With HSE06, we obtain for TlTmS<sub>2</sub> in R-3m (remark: 4f levels left out) a computed lowest direct bandgap of 3.28 eV, a bandgap calculated with spin–orbit coupling (SOC) of 1.73 eV and a computed SOC-corrected minimum direct gap of 3.12 eV.
With HSE06, we obtain for Sr6Sn2NF in Fm-3m a computed lowest direct bandgap of 0.32 eV, a bandgap calculated with spin–orbit coupling (SOC) of 0.19 eV and a computed SOC-corrected minimum direct gap of 0.19 eV.
Calculations on C<sub>12</sub>OBr<sub>10</sub> in P-1 with HSE06 yield a computed lowest direct bandgap of 3.60 eV and a bandgap calculated with spin–orbit coupling (SOC) of 3.43 eV.
Calculations on CoFe<sub>2</sub>V<sub>3</sub>(PO<sub>4</sub>)<sub>6</sub> in P1 with HSE06 yield a computed lowest direct bandgap of 1.31 eV.
Calculations on Ba<sub>2</sub>MnNbO<sub>6</sub> in Pnma with HSE06 yield a computed lowest direct bandgap of 3.01 eV.
With HSE06, we obtain for CaAg<sub>2</sub>HgBr<sub>6</sub> in R3 a computed lowest direct bandgap of 2.17 eV, a bandgap calculated with spin–orbit coupling (SOC) of 2.15 eV and a computed SOC-corrected minimum direct gap of 2.15 eV.
With r2SCAN+U, we obtain for Mn<sub>3</sub>Sn<sub>2</sub>V(PO<sub>4</sub>)<sub>6</sub> in R3 a computed lowest direct bandgap of 1.04 eV and a bandgap calculated with spin–orbit coupling (SOC) of 1.01 eV.
With HSE06, we obtain for SrPaMo<sub>2</sub>O<sub>8</sub> in I-4 a computed lowest direct bandgap of 1.42 eV.
With HSE06, we obtain for Li<sub>3</sub>HoEr<sub>2</sub>Se<sub>6</sub> in C2/m (remark: 4f levels left out) a computed lowest direct bandgap of 3.01 eV.
Calculations on In<sub>2</sub>NpSbO<sub>8</sub> in Cmmm with HSE06 yield a computed lowest direct bandgap of 3.25 eV.
With GW (G0W0@r2SCAN), we obtain for ordered In<sub>1.5</sub>Ga<sub>0.5</sub>O<sub>3</sub> in R-3 a computed lowest direct bandgap of 3.41 eV, a Z factor at the valence band edge of 0.77, a spectral weight of the quasiparticle peak at the CBM of 0.84, a bandgap calculated with spin–orbit coupling (SOC) of 3.30 eV and a computed SOC-corrected minimum direct gap of 3.41 eV.
With GW (G0W0@r2SCAN), we obtain for cubic Ba2BiTaO6 in Fm-3m a computed lowest direct bandgap of 4.10 eV, a Z factor at the valence band edge of 0.78, a spectral weight of the quasiparticle peak at the CBM of 0.81, a bandgap calculated with spin–orbit coupling (SOC) of 3.42 eV and a computed SOC-corrected minimum direct gap of 3.42 eV. When Ba2BiTaO6 (R-3) is measured, the band gap is 3.2 eV (film, 40 nm, optical absorption).
Calculations on LiNbO3-type ZnGeO<sub>3</sub> with GW (G0W0@r2SCAN) yield a computed lowest direct bandgap of 4.19 eV, a Z factor at the valence band edge of 0.78, a spectral weight of the quasiparticle peak at the CBM of 0.83, a bandgap calculated with spin–orbit coupling (SOC) of 4.18 eV and a computed SOC-corrected minimum direct gap of 4.18 eV.
With r2SCAN, we obtain for MgGaIO<sub>6</sub> in P-31c a computed lowest direct bandgap of 3.20 eV and a bandgap calculated with spin–orbit coupling (SOC) of 3.13 eV.
With HSE06, we obtain for CsNa<sub>3</sub>Li<sub>12</sub>Ge<sub>4</sub>O<sub>16</sub> in I4/m a computed lowest direct bandgap of 5.84 eV and a bandgap calculated with spin–orbit coupling (SOC) of 5.78 eV.
Calculations on KVO<sub>2</sub>(SO<sub>4</sub>)·H<sub>2</sub>O in P2<sub>1</sub>2<sub>1</sub>2<sub>1</sub> with HSE06 yield a computed lowest direct bandgap of 3.08 eV and a bandgap calculated with spin–orbit coupling (SOC) of 3.08 eV.